Experiment gives RbSnF3 (P21/c) a volume of 20.64 Å³/atom (296 K, diffraction).
Q: What does HSE06 give for hexagonal RbSnF3 (P6_3mc)?
A: The volume is 29 Å³/atom.

Task: estimate the r2SCAN result for orthorhombic YPdGe (Imm2).
Answer: formation energy -1.1 eV per atom

Q: What does r2SCAN+rVV10 give for monoclinic Bi2PtO2Br4 (P2_1/m)?
A: The formation energy is -0.9 eV per atom.

Task: estimate the r2SCAN result for orthorhombic Sr2Ni2O5 (Ima2) (remark: the magnetic order is undecided).
Answer: largest atom-resolved magnetic moment 1.62 μB, volume magnetization μ_0M 0.15 T, spin polarization ratio at the Fermi energy (absolute value) 33 % and magnetic energy difference ΔE = E_other − E_FM (lowest-energy other order) -104 meV per magnetic atom

Task: estimate the r2SCAN+rVV10 result for cubic KNbCl6 (potassium hexachloroniobate(V)) (F-43m).
Answer: calculated bandgap energy 2.3 eV

Q: What does r2SCAN give for monoclinic Bi2ThO4F2 (C2/m)?
A: The net magnetic moment μ is 0.0 μB/atom.

Q: What does r2SCAN give for orthorhombic CrRe3B2 (Cmcm)?
A: The net magnetic moment μ is 0.0 μB/atom.

Experimentally, LiBF4 (orthorhombic) has a density of 1.967 g/cm³.
Q: What does r2SCAN give for orthorhombic LiBF4 (lithium tetrafluoroborate) (Cmcm)?
A: The density is 2.53 g/cm3, the energy above the convex hull of competing phases is 8 meV/atom and the cohesive energy E_c is 5.05 eV per atom.

Task: estimate the r2SCAN result for orthorhombic CuBe2AlSe4 (Pmn2_1).
Answer: density 4.55 g/cm3, energy above the convex hull of competing phases 25 meV/atom and cohesive energy E_c 3.97 eV per atom

Q: What does r2SCAN+U give for hexagonal EuNi3Cu2 (P6/mmm)?
A: The ΔE(2+ → 3+) is 0.04 eV per ion and the volume contraction on going from the divalent to the trivalent state is 2.8 %.

Task: estimate the r2SCAN+rVV10 with independent particles and HSE06's gap, at long wavelengths result for monoclinic RbLa2CuS6 (C2/m) (gap: HSE06, wavelength: 589, thickness: 500).
Answer: zero-frequency IPA refractive index n(0) 2.40 and IPA birefringence Δn(0) in the static limit 0.401

Task: estimate the HSE06 result for triclinic Cs5AuSn4 (P-1).
Answer: calculated bandgap energy 1.4 eV

Task: estimate the r2SCAN+U result for rhombohedral K2Fe2Sn3O10 (R3).
Answer: formation energy -1.8 eV per atom

Task: estimate the r2SCAN result for trigonal Al2VS4 (P3m1).
Answer: largest atom-resolved magnetic moment 2.33 μB, volume magnetization μ_0M 0.00 T, spin polarization ratio at the Fermi energy (absolute value) 0.0 % and magnetic energy difference ΔE = E_other − E_FM (lowest-energy other order) -134 meV per magnetic atom

Experiment gives AgGaO2 (Pna21) a volume of 13.59 Å³/atom (293 K, diffraction).
Q: What does r2SCAN give for AgGaO2 (Pna21)?
A: The volume is 14 Å³/atom.

Q: What does r2SCAN give for monoclinic LiLaSnP2 (P2_1/m)?
A: The volume is 26 Å³/atom.

Q: What does r2SCAN give for tetragonal ZrOsInGa4 (P4/mmm)?
A: The volume is 18 Å³/atom.

Q: What does r2SCAN give for NiPt6Be (Fm-3m)?
A: The formation energy is -0.2 eV per atom.

Task: estimate the r2SCAN result for CsIBr (I4/mmm).
Answer: density 3.76 g/cm3, energy above the convex hull of competing phases 6 meV/atom and cohesive energy E_c 2.46 eV per atom

Task: estimate the G₀W₀@r2SCAN result for monoclinic KPdS2 (C2/m) (start: r²SCAN).
Answer: lowest direct r2SCAN+G0W0 bandgap 2.55 eV and lowest direct bandgap relative to the fundamental bandgap (one-shot GW from r2SCAN) 0.40 eV

Q: What does the learned potential PET-OMATPES, at its own relaxed structure and not DFT's give for GdOF (Pm)?
A: The equilibrium volume predicted by a machine-learned interatomic potential is 21.57 Å³/atom.

Q: What does r2SCAN give for cubic LiLaMgAg (F-43m)?
A: The density is 4.84 g/cm3, the energy above the convex hull of competing phases is 52 meV/atom, the cohesive energy E_c is 2.67 eV per atom and the density of states at the Fermi energy is 0.93 per eV per atom.

Task: estimate the r2SCAN+U result for Ba8Mn13Pd3O40 (P-1).
Answer: volume 13 Å³/atom

Q: What does r2SCAN+rVV10 give for monoclinic CaY2Te4 (C2/m)?
A: The volume is 34 Å³/atom.

Q: What does r2SCAN give for triclinic Rb2Li2SiO4 (P-1)?
A: The calculated min. direct gap is 4.88 eV.

Q: What does r2SCAN+rVV10 give for rhombohedral RbKGe2Cl6 (R3)?
A: The formation energy is -1.5 eV per atom.

Q: What does r2SCAN+U give for CoCl3 (R-3)?
A: The density is 3.20 g/cm3 and the energy above the convex hull of competing phases is 94 meV/atom.

Task: estimate the HSE06 result for LiCuThSe3 (Cmcm).
Answer: calculated min. direct gap 2.88 eV and density 5.67 g/cm3

Q: What does HSE06 give for tetragonal Na2CdGeO4 (I-4)?
A: The calculated min. direct gap is 3.99 eV.

In experiments on B2O3 (phase not stated), the formation enthalpy is -1273.5 kJ/mol (298.15 K).
Q: What does r2SCAN+rVV10 give for monoclinic B2O3 (boron trioxide) (Cm)?
A: The formation energy is -2.5 eV per atom.

Task: estimate the r2SCAN result for cubic LuThFe4 (F-43m).
Answer: density 10.61 g/cm3, energy above the convex hull of competing phases 73 meV/atom, cohesive energy E_c 4.81 eV per atom and density of states at the Fermi energy 0.97 per eV per atom

Q: What does r2SCAN give for HfCoC2 (P4/nmm)?
A: The volume is 10 Å³/atom.